| formula | space group | system | method | remark | result | experiment |
|---|---|---|---|---|---|---|
| tetragonal Sr2Hf2O5Te | I422, tetragonal | pressurized to 2 GPa | PET-MAD-S 1.6 (machine-learned potential) | - | atomic volume 16.3 Å³ per atom | - |
| h-MgO | - | - | TPSS | - | Voigt–Reuss–Hill shear modulus 61.41 GPa; modulus of elasticity (Hill average) 159.2 GPa; total energy with respect to the NaCl-type structure 74.56 meV/atom | MgO (cubic, Fm-3m): Young's modulus 320 GPa; MgO (phase not stated): shear modulus 132 GPa (100 K, isotropic average) |
| triclinic TiSi2GeO8 | P-1, triclinic | pressurized to 16 GPa | PBEsol | - | atomic volume 8.4 Å³ per atom | - |
| HfZrS4 | P-4m2 | - | PBEsol | - | softest optical mode frequency at q = 0 (negative if unstable) -58.82 cm⁻¹ | - |
| In4AlGa3P6As2 | Pm | -0.8% biaxial strain in the (001) plane | PBE | - | maximum distance from Ga to its first-shell neighbors 2.458 Å; lattice strain perpendicular to the (001) planes 0.397 % | - |
| alpha-MgSO4 | - | - | LAK | - | electron effective mass 0.48 m₀ | - |
| cubic Cr3GaP | Pm-3m, cubic | - | PBE | - | DOS within ~0.2 eV of EF 0.664 states/eV per atom; spin polarization ratio near the Fermi energy 20.37 %; maximum spin magnetic moment on a single atom 2.310 μB | - |
| ZrO2 | Fm-3m | - | vdW-DF-cx+U | - | Voigt–Reuss–Hill shear modulus 108.8 GPa; modulus of elasticity (Hill average) 285.3 GPa; C11 543.9 GPa; C12 105.3 GPa; C44 65.27 GPa | Young's modulus 210 GPa (cubic), C11 410 GPa (cubic, single crystal, Y2O3-stabilised, 4-20 wt% Y2O3), C12 110 GPa (cubic, single crystal, Y2O3-stabilised, 4-20 wt% Y2O3), C44 60 GPa (cubic, single crystal, Y2O3-stabilised, 4-20 wt% Y2O3); ZrO2 (monoclinic, P21/c): shear modulus 97 GPa (polycrystal, extrapolated to zero porosity) |
| Cu3Ag3Sn2 | R3m | - | PBE | - | atomic volume 17.3 Å³ per atom | - |
| rhombohedral MgZn6O7 | R3m, rhombohedral | - | rigid-ion Morse (force field) | without LO-TO splitting | highest Γ-point phonon frequency 702 cm⁻¹ | - |
| YAl2N3 | Cmc21 | -2% uniaxial strain along [010] | SevenNet-0+D3(BJ) (machine-learned potential) | - | atomic volume 12.3 Å³ per atom | - |
| TiWO5 | I4mm | - | PBE | doubtful | orientationally averaged effective hole mass (harmonic average) 1.425 m₀ | - |
| trigonal GaScO3 | P3m1, trigonal | - | WC | - | computed band gap Eg 2.52 eV | - |
| cubic CsSnBr3 | - | - | PBEsol | doubtful: the gap is so narrow that the bands may be inverted | orientationally averaged effective hole mass (harmonic average) 0.028 m₀ | - |
| cubic ZrN | - | - | PBEsol | - | DOS within ~0.2 eV of EF 0.324 states/eV per atom; ⟨vF⟩ 10.42 10⁵ m/s; Voigt–Reuss–Hill shear modulus 157.8 GPa; modulus of elasticity (Hill average) 396.3 GPa; C11 584.0 GPa; C12 114.1 GPa | shear modulus 160 GPa, Young's modulus 510 GPa (fcc), C11 471 GPa (rock salt), C12 88 GPa (rock salt) |
| hexagonal Ti3Pt3GeSi2 | P-62m, hexagonal | biaxially strained by +2% in the (0001) plane | PET-OMat-S (machine-learned potential) | - | atomic volume 15.6 Å³ per atom | - |
| monoclinic Bi2ScFeO6 | Cm, monoclinic | - | PBE | - | magnetic moment per atom 0.50 μB per atom | - |
| trigonal Al3SbAs2 | P3m1, trigonal | - | PBEsol | - | compression modulus 64 GPa | - |
| trigonal GaTaCGe | P3m1, trigonal | biaxially strained by -2% in the (0001) plane | PBE | - | DOS within ~0.2 eV of EF 0.407 states/eV per atom; elastic strain energy 9.759 meV/atom; average in-plane stress (tensile positive) -4.413 GPa | - |
| trigonal TiMoSSe3 | P3m1, trigonal | using the WMoSSe3 cell parameters | PBEsol | doubtful | DOS within ~0.2 eV of EF 0.292 states/eV per atom | - |
| hexagonal Zr3Si3N8 | P-6, hexagonal | - | MACE-MPA-0 (machine-learned potential) | - | formation energy from the elements -1.10 eV atom⁻¹ | - |
| β-Si3N4 | - | relaxed from P63/m | PBE | - | mass density 3.134 g/cm³; ⟨dNN⟩ 1.744 Å; a-axis length 7.661 Å; length of lattice vector c 2.925 Å; shortest interatomic distance involving Si 1.742 Å | density 3.1 g/cm³ (β, ceramic, hot-pressed), a = 7.608, c = 2.91 Å (β) |
| monoclinic AuAgSn3 | C2, monoclinic | - | PBEsol | - | formation energy from the elements -0.06 eV atom⁻¹ | - |
| InTe | - | sheet, +1% biaxial strain in its plane | PET-OMat-S (machine-learned potential) | - | softest optical mode frequency at q = 0 (negative if unstable) 30.67 cm⁻¹ | - |
| rhombohedral CuZnO2 | R-3m, rhombohedral | - | PBEsol | - | DOS within ~0.2 eV of EF 0.563 states/eV per atom; ⟨vF⟩ 2.407 10⁵ m/s; spin polarization ratio near the Fermi energy -76.55 %; maximum spin magnetic moment on a single atom 0.560 μB; total-energy difference E − E_R3m 67.57 meV/atom | - |
| monoclinic ordered In0.25Ga0.375Al0.375N | Pm, monoclinic | - | PET-OMAD-S (machine-learned potential) | - | atomic volume 12.0 Å³ per atom | - |
| cubic Mn3SnC | Pm-3m, cubic | - | PBEsol | - | magnetic moment per atom 0.60 μB per atom | saturation moment per atom 0.42 μB (perovskite, ferromagnetic, per Mn atom) |
| MnFePtNi | Cmmm | at 1.5 GPa | LDA | - | spin polarization ratio near the Fermi energy -3.52 %; maximum spin magnetic moment on a single atom 2.360 μB | - |
| orthorhombic GeS | - | - | GW (G₀W₀@PBE) | - | computed band gap Eg 1.37 eV | band gap 1.59 eV (single crystal, room-temperature absorption) |
| orthorhombic NiSi | Pmmn, orthorhombic | - | r2SCAN | - | maximum distance from Si to its first-shell neighbors 2.646 Å | - |
| rhombohedral NiAg | R-3m, rhombohedral | - | PET-OMat-S (machine-learned potential) | - | compression modulus 134 GPa | - |
| monoclinic Ti6C5 | C2/m, monoclinic | - | r2SCAN | - | atomic volume 11.1 Å³ per atom | - |